{"formula": "W2CrN3", "sg": "P-6m2", "xc": "SevenNet-l3i5 (machine-learned potential)", "remark": "not the ground state", "lowest ω_opt(Γ) (< 0 if imaginary) [cm^-1]": -55.70}
{"formula": "As1 Mn1 N1 Sn1", "sg": "P3m1", "xc": "PBEsol", "formation energy per atom [eV atom⁻¹]": 0.1}
{"formula": "Hf2 I1 P1 Si2", "sg": "P4mm", "case": "+2% [001] uniaxial strain", "xc": "PBEsol", "lattice constant a [Å]": 3.550, "unit-cell parameter c [Å]": 9.030, "calculated density [g/cm3]": 8.335, "average nearest-neighbour interatomic distance [Å]": 2.657, "shortest P–neighbor distance in the first coordination shell [Å]": 2.642, "largest P–ligand distance in the first coordination shell [Å]": 2.642}
{"formula": "Ge3Si3N8", "sg": "Pm", "xc": "revPBE", "reciprocal of the direction-averaged inverse hole effective mass [m0]": 1.259}
{"formula": "Nb1 O4 W1", "sg": "P-6m2", "case": "+1.5% biaxial strain parallel to (0001)", "xc": "PBE+D3(BJ)", "density of states within about 0.2 eV of the Fermi energy [states/eV per atom]": 0.426, "average of the two in-plane principal stresses (tension taken as positive) [GPa]": 8.774}
{"formula": "In2 N4 Sc1 Y1", "sg": "Pmm2", "case": "+1.6% strain along [100], no Poisson relaxation", "xc": "PBE", "theoretical band-gap energy [eV]": 1.2}
{"formula": "H2 Si1 Te1", "sg": "P4/mmm", "xc": "PBEsol", "volume per atom [A^3/atom]": 15}
{"formula": "cubic lead titanate", "case": "Pmmm prior to relaxation", "xc": "TPSS", "volume per atom [A^3/atom]": 12, "experiment": "PbTiO3 (P4mm): volume = 12.66 Å³/atom (90 K, diffraction)"}
{"formula": "CsCl-type LiAg", "xc": "WC", "density of states within about 0.2 eV of the Fermi energy [states/eV per atom]": 0.296, "⟨vF⟩ [10⁵ m/s]": 10.18}
{"formula": "C1 N1 Nb1 Ta1", "sg": "P3m1", "xc": "LDA", "density of states within about 0.4 eV of the Fermi energy [states/eV per atom]": 0.474, "energy relative to the ordered Imm2 structure [meV per atom]": -0.573}
{"formula": "Ti2AlCu", "sg": "P4/mmm", "xc": "PET-OMat-S (machine-learned potential)", "lowest ω_opt(Γ) (< 0 if imaginary) [cm^-1]": 151.1}
{"formula": "As1 In3 P2", "sg": "P3m1", "xc": "GFN1-xTB (tight binding)", "volume per atom [A^3/atom]": 27}
{"formula": "LaZn2SnAs", "sg": "P4/nmm", "xc": "PET-OMat-S (machine-learned potential)", "remark": "without LO-TO splitting", "ω_max(Γ) [cm^-1]": 201}
{"formula": "TiO2", "sg": "Fd-3m", "xc": "SevenNet-l3i5 (machine-learned potential)", "VRH shear modulus G [GPa]": 17.55, "aggregate Young's modulus Y (VRH) [GPa]": 49.36, "experiment": "TiO2 (rutile, P42/mnm): shear modulus = 112.4 GPa (298 K, isotropic average), Young's modulus = 283 GPa (ceramic)"}
{"formula": "Hf3ZrO8", "sg": "P-42m", "xc": "HSE06", "theoretical band-gap energy [eV]": 6.1}
{"formula": "gallium nitride", "case": "+2% [0001] uniaxial strain", "xc": "PBEsol", "static k value": 11, "experiment": "unstrained GaN (P63mc): static permittivity = 9 (300 K)"}